{"formula": "BaAgAs", "sg": "P6₃/mmc", "xc": "PBEsol", "volume [A^3/atom]": 26.7, "expt.": "volume 27.32 Å³/atom (diffraction)"}
{"formula": "GeSiO4", "sg": "C2", "xc": "r²SCAN", "volume [A^3/atom]": 16.6}
{"formula": "In₄Sb₃As", "sg": "P4̄3m", "xc": "CHGNet 0.3.0 (machine-learned potential)", "volume [A^3/atom]": 34.6}
{"formula": "InAlO₃", "sg": "R32", "xc": "PBE", "volume [A^3/atom]": 10.9}
{"formula": "hexagonal CsMgCl3", "sg": "P63/mmc", "xc": "PBE", "volume [A^3/atom]": 30.2}
{"formula": "Tl₃AsSe₂S", "sg": "Cm", "xc": "PBEsol", "volume [A^3/atom]": 27.1}
{"formula": "CaCd2As2", "sg": "P-3m1", "xc": "PET-OMAD-S+D3(BJ) (machine-learned potential)", "volume [A^3/atom]": 22.3, "expt.": "volume 23.99 Å³/atom (diffraction)"}
{"formula": "I-AuBr", "sg": "I41/amd", "xc": "LDA", "volume [A^3/atom]": 25.9, "expt.": "volume 27.85 Å³/atom (diffraction)"}
{"formula": "ZnHg₂S₂Se", "sg": "P1", "xc": "Stillinger-Weber (force field)", "volume [A^3/atom]": 24.3}
{"formula": "Ta₃Co₂WMo₃", "sg": "R3", "xc": "EAM (force field)", "volume [A^3/atom]": 15.6}
{"formula": "GeSb₂Se₄", "sg": "R3m", "xc": "rev-vdW-DF2", "volume [A^3/atom]": 26.0}
{"formula": "CdHg₃S₄", "sg": "P4̄3m", "xc": "Stillinger-Weber (force field)", "volume [A^3/atom]": 25.1}
{"formula": "SnGeSb₄Te₅S₃", "sg": "Cm", "xc": "rev-vdW-DF2", "volume [A^3/atom]": 29.4}
{"formula": "magnesium telluride", "sg": "F4̄3m", "xc": "RPBE", "volume [A^3/atom]": 35.9, "expt.": "MgTe (P63mc): volume 32.42 Å³/atom (diffraction)"}
{"formula": "ScAlO3", "sg": "C2/m", "xc": "SevenNet-l3i5+D3(BJ) (machine-learned potential)", "volume [A^3/atom]": 11.3, "expt.": "ScAlO3 (Pnma): volume 9.30 Å³/atom (293 K, diffraction)"}
{"formula": "InGaSe₂", "sg": "R3m", "xc": "PET-MAD-S 1.6+D3(BJ) (machine-learned potential)", "volume [A^3/atom]": 26.7}
{"formula": "RbK₂AgCr₂O₈", "sg": "P3̄m1", "xc": "vdW-DF-cx", "volume [A^3/atom]": 16.4}
{"formula": "Al₂AsSb", "sg": "P3m1", "xc": "PET-OMAD-S (machine-learned potential)", "volume [A^3/atom]": 25.9}
{"formula": "Pb₃Hf₂TiO₉", "sg": "Cm", "xc": "PBE", "volume [A^3/atom]": 14.0}
{"formula": "Bi2Te3", "sg": "R-3m", "xc": "PBE+D3(BJ)", "volume [A^3/atom]": 33.6, "expt.": "volume 33.95 Å³/atom (diffraction)"}
{"formula": "NbMnGe", "sg": "P-62m", "xc": "MACE-MPA-0 (machine-learned potential)", "volume [A^3/atom]": 15.0, "expt.": "volume 14.94 Å³/atom (diffraction)"}
{"formula": "hafnium orthosilicate", "sg": "Cmmm", "xc": "MACE-MPA-0 (machine-learned potential)", "volume [A^3/atom]": 10.2, "expt.": "HfSiO4 (I41/amd): volume 10.73 Å³/atom (diffraction)"}
{"formula": "barium silicide", "sg": "P6/mmm", "xc": "SevenNet-0 (machine-learned potential)", "volume [A^3/atom]": 25.7, "expt.": "volume 26.87 Å³/atom (diffraction)"}
{"formula": "molybdenum tetraboride", "sg": "Immm", "xc": "r²SCAN", "volume [A^3/atom]": 8.5}
{"formula": "InGaAs₂", "sg": "Cm", "xc": "PBEsol", "volume [A^3/atom]": 25.4}
{"formula": "Sc₂InAl₂N₅", "sg": "C2/m", "xc": "PET-OMAD-S (machine-learned potential)", "volume [A^3/atom]": 10.3}
{"formula": "In₄TeSeS₂", "sg": "Pm", "xc": "r²SCAN+D3(BJ)", "volume [A^3/atom]": 29.6}
{"formula": "GaAl2Sb3", "sg": "Imm2", "xc": "MACE-MPA-0 (machine-learned potential)", "volume [A^3/atom]": 29.9}
{"formula": "NbWC₂", "sg": "P4/mmm", "xc": "RPBE", "volume [A^3/atom]": 11.0}
{"formula": "Ru₃Ga", "sg": "P6₃/mmc", "xc": "PBE", "volume [A^3/atom]": 14.0}
{"formula": "alpha-quartz silicon dioxide", "xc": "non-SCC DFTB (tight binding)", "volume [A^3/atom]": 12.3, "expt.": "volume 12.58 Å³/atom (298 K, diffraction)"}
{"formula": "SnBeS2", "sg": "Cm", "xc": "PBE+D3(BJ)", "volume [A^3/atom]": 19.7}